TlBiMoO5 (P-1)
functional: PBEsol
ρ_calc: 6.69 g/cm^3
energy relative to the most stable decomposition products: 41 meV per atom

Cs2Ta16Te5Se3Cl2 (Cm)
functional: a learned potential, on a structure that the potential relaxed and DFT didn't
V_MLIP (MLIP-relaxed geometry, not DFT-relaxed): 23.00 Å³ per atom
formation energy from a machine-learning potential on its own relaxed structure without DFT relaxation: -0.617 eV/atom
machine-learned force field energy above the hull of competing phases (MLFF-optimised geometry, not optimised by DFT): 38 meV per atom

Mg15ZnS16 (P-42m)
functional: r²SCAN, averaged at 300 K, over all directions
mean hole effective mass m_h*: 1.86 m_0

Zr4CN (I41md), (101) slab
functional: r²SCAN
surface energy σ: 2.05 J/m^2

antimony selenide bromide (Pnma)
functional: r²SCAN+D4
bulk elastic modulus: 19 GPa

CuIrO2 (P63/mmc), (10-11) surface
functional: r²SCAN+U
work function: 5.18 eV

CaNiGe (P21/c)
functional: r²SCAN
bulk elastic modulus: 61 GPa

LaBN2 (P-1)
functional: r²SCAN
ρ_calc: 5.78 g/cm^3
energy relative to the most stable decomposition products: -12 meV per atom
cohesive energy per atom: 6.49 eV/atom

chalcopyrite copper aluminium ditelluride
functional: HSE06
calculated bandgap: 2.26 eV
observed: band gap 2.06 eV (approximate)

MgZrRh2 (P4/mmm)
functional: r²SCAN
ρ_calc: 8.17 g/cm^3
energy relative to the most stable decomposition products: 29 meV per atom
cohesive energy per atom: 5.39 eV/atom
density of states at the Fermi energy: 0.30 per eV per atom

Mg5PtV12O36 (P-1), (20-1) slab
functional: r²SCAN
surface energy σ: 0.93 J/m^2

CsTi4Ru4Os6Al4As2 (I4/mmm)
functional: r²SCAN
volume per atom: 16.8 Å³ per atom

CsRh4ZnGaAs2 (P4/mmm)
functional: r²SCAN
net spin moment: 0.00 μ_B/atom

C40 TiSi2 (P6222)
functional: r²SCAN
volume per atom: 14.0 Å³ per atom
observed: TiSi2 (Fddd): volume 14.14 Å³/atom (diffraction)

LaTaO4 (P2/c)
functional: an optimally tuned hybrid (PBE-based, with a spin-orbit correction)
offset of the lowest direct gap above the band gap, calculated with the optimally tuned hybrid: 0.26 eV

MgAu3 (I4/mmm), (116) surface
functional: r²SCAN
surface energy σ: 1.00 J/m^2

CaAg2CrO5 (I4/mcm)
functional: PBEsol
ρ_calc: 5.23 g/cm^3
density of states at the Fermi energy: 0.19 per eV per atom

SrZn3Al2 (Pnma)
functional: r²SCAN
ρ_calc: 4.77 g/cm^3
cohesive energy per atom: 2.46 eV/atom
density of states at the Fermi energy: 0.259 per eV per atom

Sr2RhSn (Amm2)
functional: r²SCAN
ρ_calc: 5.30 g/cm^3
energy relative to the most stable decomposition products: 127 meV per atom
cohesive energy per atom: 3.59 eV/atom
density of states at the Fermi energy: 0.62 per eV per atom

Al8C3N4 (Cm)
functional: r²SCANh
volume per atom: 10.8 Å³ per atom
observed: Al8C3N4 (R-3m): volume 10.93 Å³/atom (diffraction)

Ba8Ta7O24 (P-3m1)
functional: r²SCAN
volume per atom: 14.1 Å³ per atom

Ba2Al8S13 (Pm)
functional: r²SCAN
volume per atom: 23.3 Å³ per atom

Sr3P2O (P4/mbm)
functional: r²SCAN+rVV10
net spin moment: 0.00 μ_B/atom

tetraindium triselenide (Pnnm)
functional: r²SCAN+rVV10
net spin moment: 0.00 μ_B/atom